| Crystal | Symmetry | Method | net magnetic moment μ [μB per atom] | measured |
|---|---|---|---|---|
| hexagonal Nb3CrS6 | #182 | BLYP | 0.30 | saturation moment per atom = 0.268 μB (sqrt3 x sqrt3 Cr-intercalated 2H-NbS2, single crystal, 2 K, M(H) magnetometry) |